Calculated properties

Calculations on orthorhombic SmCrO3 (Pnma, orthorhombic) with BEEF-vdW yield a V/N of 11.7 Å3/atom. In experiments on SmCrO3 (Pm-3m), the volume is 11.50 Å³/atom (diffraction).
Calculations on tetragonal Na3MoO4Cl (P4/nmm, tetragonal) with r²SCAN+D3 yield a V/N of 16.0 Å3/atom. When Na3MoO4Cl (P4/nmm) is measured, the volume is 16.66 Å³/atom (296 K, diffraction).
Calculations on Heusler Pd2HfAl (Fm-3m, cubic) with HSE06 yield a V/N of 16.3 Å3/atom.
With SCAN, we obtain for tetragonal Zr2Ag (I4/mmm, tetragonal) a V/N of 21.2 Å3/atom. When it is measured, the volume is 21.08 Å³/atom (diffraction).